Calculated properties

KLi2BN2 in I4/mmm, no. 139 | DFT (PBEsol) | elastic Debye temperature 533.4 K
Rb2SO2F4 in I4/mmm, no. 139 | r²SCAN+D3(BJ) | mean electron effective mass 0.80 electron masses
Pt2Si in I4/mmm, -2% uniaxial strain along [001] | hybrid DFT (HSE06) | density of states within about 0.2 eV of the Fermi level 0.229 states/eV per atom | mean Fermi velocity 11.03 10⁵ m/s | energy relative to the unstrained cell 3.331 meV/atom | uniaxial stress, positive in tension -2.480 GPa
AuSnAs in R3m, no. 160 | HLE16 (remark: doubtful) | mean electronic relative permittivity 10.24 | long-wavelength refractive index (mean over directions) 3.201
La3Y3Bi3TeSe2 in Cm | hybrid DFT (HSE06) | volume 30.6 Å³ per atom
Ba2Li in I4/mcm, no. 140 | DFT (r2SCAN) | lowest optical phonon at the zone centre (negative if imaginary) -29.22 cm⁻¹
PdNO2Br6 in Cmmm, no. 65, at 1.5 GPa | rVV10 (remark: without LO-TO splitting) | highest zone-center phonon frequency 2170 cm⁻¹
ordered Mg0.25Cd0.75S in P3m1, no. 156, uniaxial [0001] strain of +1.5% | PBEsol+D3(BJ) | volume 23.9 Å³ per atom
InGeS in P4/nmm | AM05+U | theoretical band gap 0.00 eV
BeZn2SeTe2 in P3m1, no. 156 | DFT (PBEsol) | mean electron effective mass 0.12 electron masses
RhAl in P213, no. 198 | PET-OMat-S (machine-learned potential) | volume 14.0 Å³ per atom
La2Sb in P4/nmm | DFT (PBEsol) | resistivity times mean free path, ρλ (along c) 37.33 10⁻¹⁶ Ω m²
PbGe5 in P-4m2, no. 115 | hybrid DFT (HSE06) | theoretical band gap 0.00 eV
YCuSnSe2S in Cc, -1.2% biaxial strain in the (100) plane | DFT (PBEsol) | static dielectric constant 44.1
BeSiP2 in Pna21, no. 33 | SevenNet-0 (machine-learned potential) | formation energy -0.40 eV per atom
Si4C3Ge in Pmm2, no. 25, ε_biax = +1% in the (001) plane | DFT (r2SCAN) (remark: doubtful) | energy relative to the unstrained cell 2.440 meV/atom
4H-Ge, uniaxial [11-20] strain of -1.6% | r²SCAN+D3(BJ) | volume 22.3 Å³ per atom [measured: unstrained Ge (Fd-3m): volume 22.64 Å³/atom (298 K, diffraction)]
In4NP3 in R3m, no. 160, ε_biax = +1% in the (0001) plane | HSEsol | theoretical band gap 0.00 eV
CaMgInZn2 in F222 | DFT (LDA) | volume 20.7 Å³ per atom
Fr5CuO2Te in P4/mmm | DFT (PBEsol) | elastic constant C33 36.64 GPa | elastic constant C44 3.94 GPa | Poisson's ratio (Hill average) 0.349 | longitudinal speed of sound in a polycrystal 2.119 km/s | transverse speed of sound in a polycrystal 1.019 km/s | elastic Debye temperature 101.2 K
RuCu2Al in F-43m, no. 216 | HSEsol | density of states within about 0.2 eV of the Fermi level 0.220 states/eV per atom | mean Fermi velocity 7.780 10⁵ m/s
Zr2SnC MAX phase | DFT (PBEsol) | density of states within about 0.2 eV of the Fermi level 0.393 states/eV per atom
Ti3Ga in I4/mmm, no. 139 | hybrid DFT (HSE06) | density of states within about 0.2 eV of the Fermi level 0.543 states/eV per atom | mean Fermi velocity 4.028 10⁵ m/s
CsK2Ag3Sb2 in R-3m, no. 166, fixed RbK2Ag3Sb2 cell | r²SCAN+D3(BJ)-ATM | mean electronic relative permittivity 7.694 | long-wavelength refractive index (mean over directions) 2.774
ScHfSbO6 in P312, no. 149 | DFT (r2SCAN) | density 6.718 g/cm³ | mean distance to the nearest neighbour 2.023 Å | lattice constant a 5.263 Å | lattice constant c 4.547 Å | mean distance from the Sc site to its 6 nearest neighbours 2.164 Å
BaCN2 in R-3m, no. 166, ε_biax = -1% in the (0001) plane | LC-ωPBE | theoretical band gap 9.29 eV
hexagonal CrSi2, ε_biax = -1% in the (0001) plane | DFT (LDA) | energy relative to the unstrained cell 3.502 meV/atom | mean in-plane stress, positive in tension -4.951 GPa
Mg4NiRh in Cmmm, no. 65, ε_biax = -2% in the (010) plane | PET-OMat-S (machine-learned potential) | volume 16.5 Å³ per atom
PdRh2Pt in I-4m2, no. 119 | r²SCAN+SOC | density of states within about 0.2 eV of the Fermi level 1.580 states/eV per atom | mean Fermi velocity 3.034 10⁵ m/s
Mg2Sc2MoWO8 in C2/m, no. 12, uniaxial [010] strain of -1.5% | DFT (r2SCAN) (remark: not the ground state) | net magnetic moment 0.00 μB per atom
RuB in P-6m2, no. 187, ε_biax = +1.2% in the (11-20) plane | DFT (r2SCAN) | strain normal to the (11-20) plane -0.713 %
Sc3RuPt2 in C2/m | r²SCAN+SOC (remark: doubtful: the cells may differ in a second way, such as a distortion that only some of them made, so their differences needn't come from the stated change) | density of states within about 0.4 eV of the Fermi level 0.481 states/eV per atom